* Mg8Sr3Er (P-4m2): HSE06 computed band gap 0.00 eV
* ZnHfO3 (R3c), +1.5% uniaxial strain along [1-100]: GLLB-SC computed band gap 6.02 eV
* Zn2GeSiAs4 (I-42m): HISS+SOC computed band gap 0.61 eV
* HfCo5 (Cmmm): HSEsol computed band gap 0.00 eV
* MgB2SeS3 (Cm): LDA computed band gap 1.67 eV
* KAgTe (P-6m2): HSE06 computed band gap 1.14 eV
* HgGaSSe (R3m): HISS computed band gap 0.00 eV
* AuSnAs (P3m1): HSE06 computed band gap 0.00 eV
* N (C2/c): HISS computed band gap 10.75 eV; vs expt.: N2 (Pa-3): optical gap 8.5 eV (film, 6 K, VUV absorption)
* Mg2BC2 (I4/mmm): HSE12 computed band gap 0.00 eV
* Sc2GaSi2 (P4/mbm): HISS computed band gap 0.00 eV
* V2CIn (P63/mmc): HSE06 computed band gap 0.00 eV
* BaSrTa2N2Se4 (I4mm): HSE06 computed band gap 0.68 eV
* Mg3Be2CdTe6 (Cm): HSE06 computed band gap 2.92 eV
* NaFeO6Cl (P312): HSE06 computed band gap 2.98 eV
* BeZnS2 (R3m), -0.8% biaxial strain in the (0001) plane: DD-RSH-CAM computed band gap 4.32 eV
* Ta4Nb3 (P6/mmm): BLYP computed band gap 0.00 eV
* Cd4S3Se (R3m): HSE06 computed band gap 1.69 eV
* Ru2PtNi (Cmmm), +0.8% biaxial strain in the (100) plane: AM05 computed band gap 0.00 eV
* In3GaAs4 (R3m), on the lattice of In3GaP4: HISS computed band gap 1.16 eV; vs expt.: unstrained In0.75Ga0.25As (alloy, F-43m): band gap 0.57 eV (12 K, band-to-band photoluminescence peak)
* YZnNiSn2 (I-4m2), on the lattice of YZnNiGe2: mTASK computed band gap 0.00 eV
* InAl3N4 (Amm2), +3% biaxial strain in the (001) plane, other dimensions held: PBEsol computed band gap 1.68 eV
* t-ZrO2: PBEsol0 computed band gap 6.40 eV; vs expt.: band gap 5.8 eV (tetragonal)
* Sc2SbS (R3m): HISS computed band gap 0.00 eV